Simulation summary

| formula | symmetry | system | functional | remark | result | lab value |
|---|---|---|---|---|---|---|
| HfVCSi | Pmn21 | on the lattice of HfTiCSi | v2-sregTM | - | density of states within about 0.2 eV of the Fermi level 0.644 states/eV per atom | - |
| HfCo3Zn2 | P4/mmm, tetragonal | - | hybrid DFT (HSE06) | doubtful: the cell isn't fully relaxed | net magnetic moment 0.7 μB/atom | - |
| FeB-type HfSi | Pnma | +1.5% biaxial strain in the (100) plane | DFT-PBEsol | - | density of states within about 0.2 eV of the Fermi level 0.222 states/eV per atom; energy relative to the unstrained cell 6.560 meV/atom; mean in-plane stress, positive in tension 4.163 GPa | - |
| BaLa2Fe | R3m, rhombohedral | - | rev-vdW-DF2 | doubtful: it includes the strain energy of another functional's geometry | formation energy 0.1 eV/atom | - |
| T′-La2CuO4 | - | -2% isotropic strain within the (001) plane | DFT-PBEsol | - | phonon-limited resistivity at 300 K 18 μΩ cm | - |
| SbGaTe3 | P21/m | - | rVV10 | doubtful: the gap is so narrow that the bands may be crossed or inverted | calculated smallest direct gap 0.240 eV | - |
| LiO | P42/mnm | at 12 GPa | DFT (LDA) | - | volume 7 Å³/atom | LiO (P63/mmc) at ambient pressure: volume 8.47 Å³/atom (diffraction) |
| SrCaAu2Sb2 | Cm, monoclinic | - | r2SCAN+SOC | doubtful: the cell and its end members may not have kept one structure | energy of mixing from SrAuSb and CaAuSb in the P-6m2 structure 7.143 meV/atom | - |
| Mg3ZnZr4Bi4 | I4mm | - | PET-OMAD-S (machine-learned potential) | - | volume 24 Å³/atom | - |
| Hf2GaN | P63/mmc | - | WC | - | density of states within about 0.2 eV of the Fermi level 0.302 states/eV per atom | - |
| CaAgSb | P6_3mc, hexagonal | - | LAK | doubtful: it includes the strain energy of another functional's geometry | formation energy -0.7 eV/atom | - |
| Ba3As3P3N8O6 | P1, triclinic | - | DFT (r2SCAN) | - | mean electron effective mass 0.57 m_e | - |
| Pd2InGa | Fm-3m, cubic | - | DFT-PBEsol | - | density of states within about 0.2 eV of the Fermi level 0.371 states/eV per atom; mean Fermi velocity 8.848 10⁵ m/s; shear modulus (Hill average) 18.84 GPa; Young's modulus (Hill average) 54.15 GPa; elastic constant C11 159.3 GPa; elastic constant C12 134.2 GPa | - |
| SrCa2O3 | P-3m1, trigonal | - | SOGGA11 | - | formation energy -2.3 eV/atom | - |
| MgCdZn2Se4 | P-42m, tetragonal | - | DFT-PBEsol | doubtful | mean electronic relative permittivity 6.743; long-wavelength refractive index (mean over directions) 2.597 | - |
| Cd4S3Se | Pmm2, orthorhombic | - | r2SCAN+D4 | - | volume 26 Å³/atom | - |
| CsCu2BiCl6 | R-3, rhombohedral | P = 1.5 GPa | DFT (r2SCAN) | without LO-TO splitting | highest zone-center phonon frequency 282 cm-1 | - |
| TiPdCu2 | Pmmn, orthorhombic | - | DFT-PBEsol | - | lowest optical phonon at the zone centre (negative if imaginary) 102.7 cm⁻¹; electron-phonon coupling constant λ 0.326; electrons' mean free path at 300 K 5.572 nm | - |
| CaScGa | P4/nmm, tetragonal | - | hybrid DFT (HSE06) | - | bulk modulus 44 GPa | - |
| Ca2GaAl | Cmcm, orthorhombic | - | MS-B86bl | - | volume 26 Å³/atom | - |
| K3PS3 | R3m | - | DD-r2SCANH | - | calculated smallest direct gap 4.799 eV | - |
| Sn2GeSiO8 | Imm2, orthorhombic | - | PET-MAD-S 1.6 (machine-learned potential) | - | bulk modulus 220 GPa | - |
| RbCdYBr3Cl3 | P1, triclinic | - | DFT-PBEsol | - | mean electronic relative permittivity 2.986; long-wavelength refractive index (mean over directions) 1.728 | - |
| Ti3NiPd2Ge3 | Amm2, orthorhombic | - | hybrid DFT (HSE06) | - | volume 15 Å³/atom | - |
| 3R-NbSe2 | - | -1.5% strain along the [11-20] axis, no transverse cell relaxation | optB88-vdW | - | density of states within about 0.2 eV of the Fermi level 0.960 states/eV per atom; mean Fermi velocity 2.249 10⁵ m/s; energy relative to the unstrained cell 2.257 meV/atom; uniaxial stress, positive in tension -2.198 GPa | - |
| Cs2SrCl4 | I4/mmm, tetragonal | - | PET-OMat-S (machine-learned potential) | without LO-TO splitting | highest zone-center phonon frequency 235 cm-1 | - |
| 1T-VSe2 | - | - | LDA (VWN) | - | density of states within about 0.2 eV of the Fermi level 0.735 states/eV per atom; mean Fermi velocity 2.816 10⁵ m/s; spin polarisation near the Fermi level 0.91 %; largest spin moment on one atom 0.466 μB | - |
| Zr2Sn2PtS10 | P-3m1, trigonal | P = 0.5 GPa | r2SCAN+D3(BJ) | without LO-TO splitting | highest zone-center phonon frequency 370 cm-1 | - |
| Cu2HgGeS2Te2 | C2, monoclinic | (010) in-plane biaxial strain of +2%, no out-of-plane cell relaxation | DFT-PBEsol | - | lowest optical phonon at the zone centre (negative if imaginary) 40.74 cm⁻¹ | - |
| Si3C | R-3m, rhombohedral | - | PET-OMat-S (machine-learned potential) | - | lowest optical phonon at the zone centre (negative if imaginary) 89.51 cm⁻¹ | - |
| CdZnS2 | P-4m2, tetragonal | +0.8% [001] uniaxial strain | MS1 | - | energy relative to the unstrained cell 0.172 meV/atom; uniaxial stress, positive in tension 0.405 GPa | - |
| Mg3Y3ZnSi2 | P-62m, hexagonal | - | DFT-PBEsol | - | density of states within about 0.2 eV of the Fermi level 0.499 states/eV per atom; shear modulus (Hill average) 54.35 GPa; Young's modulus (Hill average) 130.3 GPa; elastic constant C11 132.0 GPa; elastic constant C12 29.32 GPa; elastic constant C13 51.42 GPa | - |